Simulation summary

r2SCAN predicts that ScZnInO4 (R3m) has a conduction-band effective mass of 0.29 m0. r2SCAN predicts that NaMgHBr2 (Pmmm) has a hole effective mass (harmonic mean over directions) of 1.208 m0. PBE predicts that BaCaZr2O6 (P4/mmm) (at a pressure of 6 GPa) has a unit-cell parameter a of 4.136 angstrom, a c-axis length of 8.267 angstrom, a calculated density of 5.351 g/cm3, a nearest-neighbor distance averaged over all atoms of 2.223 angstrom, a smallest first-neighbour distance of oxygen of 2.022 angstrom and a d_max from O to its first coordination shell of 2.112 angstrom. SevenNet-l3i5 (machine-learned potential) predicts that AlSbP2Cl2 (P2/m) (remark: doubtful: it relaxed to a cell whose proportions differ from the given one's by over 8%) has a lowest q = 0 optical phonon frequency ν_opt (minus sign if imaginary) of -56.05 cm-1. GFN1-xTB (tight binding) gives Pt (platinum) a mean atomic volume of 17 A^3/atom. As measured, it has a volume of 15.09 Å³/atom (diffraction). PBE+U predicts that Gd2Cu4Ge3Si (P4mm) has a net spin moment of 0.0 μ_B/atom. MACE-MPA-0 (machine-learned potential) predicts that Al4P3As (Amm2) has a mean atomic volume of 21 A^3/atom. PBEsol predicts that Au (gold) has a DOS near EF (about ±0.2 eV) of 0.284 states/eV per atom, an average Fermi velocity of 13.37 10⁵ m/s, a shear modulus (VRH average) of 23.71 GPa, an isotropic Young's modulus in the Voigt–Reuss–Hill (VRH) scheme of 68.05 GPa, a C11 of 192.8 GPa and a C12 of 166.4 GPa. When it is measured, the shear modulus is 27.6 GPa (fcc, 293 K), the Young's modulus is 80 GPa (fcc, 298 K), the C11 is 186 GPa (fcc, single crystal, 298 K) and the C12 is 161 GPa. MACE-MPA-0 (machine-learned potential) gives cubic cadmium(II) fluoride ((001)-plane biaxial strain: -1.2%) an elastic strain energy of 2.027 meV per atom and an average in-plane stress (tensile positive) of -1.965 GPa. revPBE predicts that spinel magnesium gallate ((001)-plane biaxial strain: +4.5%) has a mean atomic volume of 12 A^3/atom. LDA gives AuAlTe2 (I4/mcm) a DOS near EF (about ±0.4 eV) of 0.453 states/eV per atom. HSE06@PBE gives Rb4PdPtC4 (C2/m) (+3% shear strain between [010] and [100]) a theoretical minimum direct energy gap of 2.187 eV. PBE+D3(BJ) predicts that MgSn5O6 (P4mm) ((001)-plane biaxial strain: -1.2%) (remark: doubtful: the gap is so narrow that the bands may be inverted) has a conduction-band effective mass of 0.35 m0. PBE predicts that ZrMoN2 (P-3m1) (uniaxially strained by +2% along [1-100], zero transverse strain) has a nearest-neighbor distance averaged over all atoms of 2.242 angstrom, a smallest first-neighbour distance of zirconium of 2.315 angstrom and a d_max from Zr to its first coordination shell of 2.319 angstrom. PBEsol gives YScV2Si4S4 (I4mm) ((001)-plane biaxial strain: +2.4%) a theoretical band-gap energy of 0.0 eV. PBE predicts that MoP (P-6m2) (+2% biaxial strain in the (10-10) plane, other dimensions held) has a nearest-neighbor distance averaged over all atoms of 2.488 angstrom, a smallest first-neighbour distance of molybdenum of 2.488 angstrom and a d_max from Mo to its first coordination shell of 2.499 angstrom.